| Compound | Space group | System | Method | Remark | Result | lab value |
|---|---|---|---|---|---|---|
| mercury oxide | #154 | N dopant on an O site, under -0.75% of biaxial strain in the (0001) plane, 1 in 12 | PBE+D3(BJ) | - | substitutional energy 3.60 eV | - |
| sodium niobium oxide | #161 | Cd dopant on a Na site, 1 in 8 | DFT-PBE | - | calculated largest energy gap near the Fermi level 2.414 eV; calculated highest occupied to lowest unoccupied eigenvalue gap 0.000 eV | undoped NaNbO3 (Pbcm): band gap 3.4 eV (approximate typical value) |
| MoSiC2 | P63mc | neutral C-on-Si antisite, 32-atom cell, from the pure elements | DFT-PBEsol | doubtful: it includes the strain energy of another functional's geometry | formation enthalpy 3.78 eV | - |
| β-tin | #141 | (100)-oriented surface, 14.5 Å film | r2SCAN+SOC | - | calculated band gap 0.00 eV | bulk Sn (I41/amd): band gap 0 eV (a metal, no gap) |
| Nb4SiGe2Sn3 | Imm2 | - | MACE-MPA-0 (machine-learned potential) | - | frequency of the highest optical mode at Γ in the computed cell 331.2 cm-1 | - |
| Hg2K3O4Rb | #38 | - | PBE+D3(BJ) | doubtful: it includes the strain energy of another functional's geometry | E_mix (ref. K2HgO2 and Rb2HgO2, both I4/mmm) 6.834 meV atom⁻¹ | - |
| InN5Sc4 | #12 | - | DFT-PBEsol | - | unit-cell edge length a 10.54 Å; lattice parameter b 3.193 Å; unit cell dimension c 7.790 Å; crystallographic density D_x 5.299 g/cm^3; avg. NN distance r_NN 2.208 Å; lattice parameter β (conventional cell) 119.3 deg | - |
| L12 Pd3Ti | - | Hf dopant on a Ti site, 1 in 8 | vdW-DF-cx | doubtful: it includes the strain energy of another functional's geometry | substitutional energy -0.88 eV | - |
| RuCoGeSi | P21 | (100) surface, 4.6 Å film | DFT-PBEsol | - | avg. NN distance r_NN 2.348 Å; z_max − z_min of the slab's atomic positions 3.586 Å; shortest interatomic distance 2.319 Å | - |
| wurtzite gallium(III) arsenide | - | (10-10)-oriented surface, 13.7 Å film | CHGNet 0.3.0 (machine-learned potential) | - | surface formation energy 0.21 J/m² | GaAs (zinc-blende, F-43m): surface energy 0.86 J/m² ((110) face) |
| In3Ni2 | #164 | - | MACE-MPA-0 (machine-learned potential) | - | V/N 18.3 Å^3/atom | volume 17.65 Å³/atom (diffraction) |
| Ca4Hf3O12Sn | #2 | - | SevenNet-l3i5+D3(BJ) (machine-learned potential) | - | V/N 12.7 Å^3/atom | - |
| nickel | - | slab model of the (111) surface, about 14 Å thick | AM05 | - | work function φ 5.13 eV | - |
| Mo4NbP6Ta | #8 | As dopant on a P site (site 2 of 3), 1 in 12 | DFT (r2SCAN) | - | substitutional energy 0.86 eV | - |
| Fe3Ni2Pt | #65 | - | DFT (LDA) | - | magnetic moment per atom 1.62 Bohr magnetons per atom | - |
| PdPtW | #44 | (100)-oriented surface, 4.1 Å film | DFT (r2SCAN) | - | work function φ 4.93 eV | - |